First-principles data

* InCsP (space group C2/m): HSE06 calculated minimum direct band gap 1.73 eV, calculated Eg (with SOC) 1.14 eV
* Al2MnI2Br6 (space group C2/m): HSE06 calculated minimum direct band gap 4.44 eV, calculated Eg (with SOC) 4.27 eV
* CuRb3Br5 (space group Ibam): HSE06 calculated minimum direct band gap 1.64 eV
* RbInTe2 (space group I4/mcm): HSE06 calculated minimum direct band gap 2.17 eV, calculated Eg (with SOC) 1.58 eV, calculated spin-orbit-corrected direct band-gap energy 2.14 eV
* Na6Si2S7 (space group C2/c): HSE06 calculated minimum direct band gap 4.31 eV, calculated Eg (with SOC) 4.27 eV
* Al2O3 (space group R3m): HSE06 calculated minimum direct band gap 6.04 eV, calculated Eg (with SOC) 6.04 eV [experimental value: Al2O3 (hR10, R-3c): band gap = 8.7 eV (ceramic, >99% purity); Al2O3 (α, R-3c): band gap = 8.8 eV (300 K)]
* RbS2AtO8 (space group C2/m): HSE06 calculated minimum direct band gap 4.00 eV, calculated Eg (with SOC) 4.06 eV, calculated spin-orbit-corrected direct band-gap energy 4.23 eV
* VBeF5 (space group C2/c): HSE06 calculated minimum direct band gap 3.52 eV
* DyFe2PaO8 (space group I-4m2): r2SCAN+U (remark: 4f levels left out) calculated minimum direct band gap 0.67 eV, calculated Eg (with SOC) 0.40 eV
* Sr6Te3SeS2 (space group C2/m): HSE06 calculated minimum direct band gap 3.04 eV, calculated Eg (with SOC) 2.18 eV, calculated spin-orbit-corrected direct band-gap energy 2.94 eV
* CsCuMnCl5 (space group C2/c): r2SCAN+U+rVV10 calculated minimum direct band gap 0.31 eV
* Mn2BaSb2 (space group I4/mmm): GW (G0W0 from r2SCAN) calculated minimum direct band gap 0.75 eV, calculated Eg (with SOC) 0.47 eV, Z_VBM 0.70, spectral weight of the quasiparticle peak at the CBM 0.75 [experimental value: band gap = 0.41 eV (tetragonal ThCr2Si2-type, four-probe electrical resistivity)]
* In2SiF6 (space group P-3m1): HSE06 calculated minimum direct band gap 4.94 eV, calculated Eg (with SOC) 4.79 eV
* HfTaP3O12 (space group R3c): HSE06 calculated minimum direct band gap 5.54 eV, calculated Eg (with SOC) 5.46 eV, calculated spin-orbit-corrected direct band-gap energy 5.46 eV
* BaTi(PO4)2 (space group P-3m1): HSE06 calculated minimum direct band gap 4.10 eV, calculated Eg (with SOC) 4.05 eV [experimental value: BaTi(PO4)2 (phase not stated): band gap = 3.8 eV (298 K)]
* NiPbBaF6 (space group P3): HSE06 calculated minimum direct band gap 6.14 eV, calculated Eg (with SOC) 5.72 eV